First-principles data

DFT-PBEsol predicts that W3Ta2HfC6 [P4/mmm, #123] (remark: without LO-TO splitting) has a highest Γ-point phonon frequency of 695 1/cm.
PET-OMat-S (machine-learned potential) predicts that InAu3 [Pm-3m, #221] has a mean atomic volume of 19.0 Å³/atom. When InAu3 (Pmmn) is measured, the volume is 17.98 Å³/atom (diffraction).
DFT-PBEsol gives MoTiV2Si4 [Pm, #6] an electronic density of states near the Fermi level (within about 0.2 eV) of 0.864 states/eV per atom, a G_VRH of 80.86 GPa, a polycrystalline Young's modulus (Hill) of 212.1 GPa, an isotropic Poisson ratio (VRH) of 0.311, a polycrystalline longitudinal sound velocity of 7.335 km s⁻¹ and a vt (polycrystal) of 3.838 km s⁻¹.
PBEsol+D3(BJ) gives ordered Cd0.25Mg0.75Se [Pmm2, #25] a mean atomic volume of 25.8 Å³/atom.